Q: What does mBEEF give for the (110) surface of Mg$_2$Hf$_2$Ti (space group I4/mmm) (8.5 Å thick layer)?
A: The work function is 3.76 eV.

Q: What does HSE06 give for FrCuAs (space group C2/m)?
A: The calculated band-gap energy is 0.00 eV.

Q: What does r²SCAN give for neutral antisite B on the Si sublattice (B$_\text{Si}$) in Co$_5$B$_2$Si (space group Fmmm) (32-site supercell)?
A: The electronic DOS in a window of about ±0.4 eV centered on the Fermi energy is 0.554 states/eV per atom, the spin polarisation near the Fermi level is -32.23 %, the cell spin magnetic moment is 22.13 μB and the largest local spin magnetic moment μ$_{spin}$ is 1.260 μB.

Task: estimate the HSE06 result for orthorhombic AgGaS$_2$.
Answer: a-axis lattice constant 6.673 Å, cell parameter along the b axis 8.076 Å, cell length c 6.488 Å, crystal density 4.592 g/cm3, mean NN distance 2.350 Å and avg. distance from S to its 4 NNs 2.430 Å
In experiments on AgGaS2 (I-42d), the density is 4.69 g/cm³ (single crystal, 298 K, X-ray diffraction). In experiments on AgGaS2 (Pna21), a = 6.577, b = 8.066, c = 6.451 Å (nanostructure, powder XRD, on the paper's own axes).